Computed values

| formula | space group | functional | bulk modulus [GPa] | experimental value |
|---|---|---|---|---|
| Sn12Fe4Y3Na | Pm-3n, no. 223 | r²SCAN | 62 | - |
| RuCrNdSrO6 | P2_1, no. 4 | r²SCAN | 178 | - |
| RuCrSrBaO6 | P6_3mc, no. 186 | r²SCAN | 115 | - |
| AgAc4GeP3 | R3m, no. 160 | r2SCAN+rVV10 | 68 | - |
| TcRuSrNaO6 | R3, no. 146 | r²SCAN | 181 | - |
| TiMoFe4 | F-43m | r²SCAN | 163 | - |
| B-phase VO2 | - | r2SCAN+U | 178 | VO2 (C2/m): bulk modulus 129.1 GPa (nanostructure, X-ray diffraction in a diamond anvil cell) |
| Cs2H3PO8Se | P2_1/c, no. 14 | r²SCAN | 21 | - |
| Hf3SbAs2 | P6_3/mmc, no. 194 | r²SCAN | 125 | - |
| ScCa2SbO6 | P2_1/c, no. 14 | r²SCAN | 163 | - |
| Be2B | I4/mcm, no. 140 | r²SCAN | 167 | Be2B (Fm-3m): bulk modulus 126 GPa (ceramic, ultrasonic velocity) |
| ilmenite NaSbO3 | R-3, no. 148 | r²SCAN | 85 | - |
| Os5Mn4Tc | P4/mmm, no. 123 | GGA-PBEsol | 298 | - |
| WV8Ge | I4_1/a, no. 88 | r²SCAN | 204 | - |
| CuO2 | Pa-3 | r2SCAN+U | 195 | - |
| Al5Ni2 | C2/c, no. 15 | r²SCAN | 120 | - |
| PdCuO2 | P4_2/mmc, no. 131 | r2SCAN+U | 172 | - |
| MnCoZn2O4 | P3m1, no. 156 | r2SCAN+U | 139 | - |
| AuLiSe2 | C2/m, no. 12 | r2SCAN+rVV10 | 42 | - |
| Pd2FeTe2 | P2_1/m, no. 11 | r²SCAN | 72 | - |
| Mn2RaN2 | Pnma, no. 62 | r²SCAN | 67 | - |
| Mo2MgLa4O12 | P-1, no. 2 | r2SCAN+U | 107 | - |
| Mo6NiTe8 | P-1, no. 2 | r²SCAN | 52 | - |
| AlYO3 | Pnma, no. 62 | r²SCAN | 210 | bulk modulus 192 GPa |
| AuAg3K2Te3 | C2/m, no. 12 | r2SCAN+rVV10 | 30 | - |
| GeV2S4 | P-3m1, no. 164 | r²SCAN | 69 | - |
| VCrO3 | R3c, no. 161 | r2SCAN+U | 229 | - |
| MoTi3N4 | Pm-3m, no. 221 | r²SCAN | 312 | - |
| quartz (SiO2) | P3_221, no. 154 | GGA-PBEsol | 32 | bulk modulus 38 GPa (quartz, 300 K) |
| ZnMg2Cu2O5 | C2/m, no. 12 | r²SCAN | 157 | - |
| Cd4CuO5 | C2/c, no. 15 | r2SCAN+U | 148 | - |
| FeNa3As2 | Ibam, no. 72 | r²SCAN | 29 | - |